Computed values

1. sodium hydride (NaH) in #225: PBEsol computed Eg 3.61 eV
2. CaMg2Sb2 in #164: LDA computed lowest direct band-gap energy E_dir 1.317 eV
3. ordered Ge0.25Si0.75 in #31, +1.5% biaxial strain in the (001) plane: GW (G0W0@PBE) (remark: doubtful: the step to a band edge, which was taken from another method's bands, may not hold here) computed Eg 0.73 eV
4. titanium monosilicide (TiSi) in #65, +0.5% biaxial strain in the (010) plane: optB86b-vdW softest optical mode frequency at q = 0 (negative if unstable) 137.4 cm-1
5. ZrSi7C8 in #156: r2SCAN computed Eg 0.88 eV
6. ZnN2H4Se in #4: PBEsol softest optical mode frequency at q = 0 (negative if unstable) 55.52 cm-1, mean electronic dielectric constant ε∞ 4.463, mean long-wavelength refractive index 2.113
7. ZrPtS2Se2, 2D slab: PBEsol computed Eg 0.60 eV
8. beta-quartz germanium oxide in #180: PBE lattice parameter a 5.425 Å, lattice constant c 5.942 Å, mass density 3.441 g/cm3, average distance from each atom to its closest neighbor 1.750 Å, shortest Ge–X distance (X any atom) 1.750 Å [experimental value: GeO2 (rutile structure, P42/mnm): density = 6.279 g/cm³ (298 K)]
9. HfZr3O8 in P-4m2, -0.75% biaxial strain in the (001) plane: PBE volume 11.4 A^3/atom
10. cadmium dichloride (CdCl2) in #166, +3% biaxial strain in the (0001) plane: GLLB-SC computed Eg 5.59 eV [experimental value: unstrained CdCl2 (R-3m): band gap = 6.4 eV (single crystal, near-normal-incidence reflectance)]
11. chromium diantimonide (CrSb2) in #43: PBE DOS near EF (about ±0.4 eV) 0.324 states/eV per atom, maximum atom-resolved spin moment 2.631 μ_B [experimental value: CrSb2 (marcasite/loellingite type, Pnnm): ordered moment = 1.94 μB (for Cr, 4 K, neutron diffraction)]
12. LuScCl6 in #146: PBE+D3(BJ) hole effective mass mh* harmonically averaged over directions 1.385 mₑ
13. Zn2SSe in Pmn21, +1.6% biaxial strain in the (010) plane: PBEsol (remark: without LO-TO splitting) highest optical phonon frequency at Γ 309 cm-1
14. AgReS4 in #227: PBE hole effective mass mh* harmonically averaged over directions 1.952 mₑ
15. 2H-tungsten(IV) selenide, +0.8% biaxial strain in the (0001) plane: PBE+D3(BJ) (remark: without LO-TO splitting) highest optical phonon frequency at Γ 303 cm-1 [experimental value: unstrained WSe2 (P63/mmc): highest zone-centre phonon = 310 cm⁻¹ (resonant Raman scattering)]
16. TaMnB4 in #160, +2% biaxial strain in the (0001) plane: PBE computed Eg 0.00 eV
17. RhCo6Ni5 in #156: optB88-vdW (remark: doubtful: it includes the strain energy of another functional's geometry) ΔHf 0.03 eV per atom
18. ordered Mg0.5Cd0.5Ag in #225: r2SCAN bulk modulus 81 GPa
19. Pd4GeSi3 in Pm: PBEsol mass density 8.135 g/cm3, average distance from each atom to its closest neighbor 2.444 Å, lattice parameter a 5.621 Å, lattice parameter b 3.446 Å, lattice constant c 6.139 Å, angle β between the conventional lattice vectors a and c 90.06 deg
20. LiNb2O5 in #65, +2.25% uniaxial strain along [010], other dimensions held: r2SCAN computed Eg 0.00 eV
21. TaW2S3Se3, sheet: RPBE (remark: doubtful) vacuum work function 5.34 eV
22. HfZrP2Br2, 2D slab: PBE (remark: doubtful: the result may have an error that comes from the set-up or the analysis) hole effective mass mh* harmonically averaged over directions 1.020 mₑ
23. MoGeSi in #107, +0.8% biaxial strain in the (001) plane: PET-OMat-S (machine-learned potential) total energy per atom referenced to zero strain 2.286 meV per atom, mean in-plane stress σ∥ (positive = tensile) 3.147 GPa
24. Ba3HfSn2O9 in Cmmm: PBEsol conduction-band effective mass 0.29 mₑ
25. manganese diiodide (MnI2), 2D slab, -2% uniaxial strain along a shortest lattice vector: SevenNet-l3i5 (machine-learned potential) total energy per atom referenced to zero strain 0.991 meV per atom, σ2D (uniaxial, tensile positive) -0.318 N/m
26. CaSrZr2O6 in P4/mmm, at 3 GPa: HSE06@PBE computed lowest direct band-gap energy E_dir 5.611 eV
27. hexagonal trilithium phosphide in #194, +1% biaxial strain in the (11-20) plane, other dimensions held: GW (G0W0@PBE) computed Eg 1.51 eV
28. CuInPI in #24, -1.5% biaxial strain in the (100) plane: PET-OMat-S (machine-learned potential) volume 27.4 A^3/atom
29. lithium tetrafluoroantimonate(III) (LiSbF4) in #166: PBE (remark: doubtful) hole effective mass mh* harmonically averaged over directions 6.475 mₑ
30. 1T-hafnium(IV) sulfide in #164, -2% uniaxial strain along [1-100]: PBE+D3(BJ) hole effective mass mh* harmonically averaged over directions 0.612 mₑ, total energy per atom referenced to zero strain 3.793 meV per atom, uniaxial stress σ (positive in tension) -2.817 GPa
31. calcium bromide chloride (CaBrCl) in #10, +2.4% biaxial strain in the (001) plane: PBEsol maximum first-shell Br–neighbour separation r_max 2.886 Å, lattice strain perpendicular to the (001) planes -4.298 %
32. δ-niobium(III) nitride: rev-vdW-DF2 (remark: without LO-TO splitting) highest optical phonon frequency at Γ 399 cm-1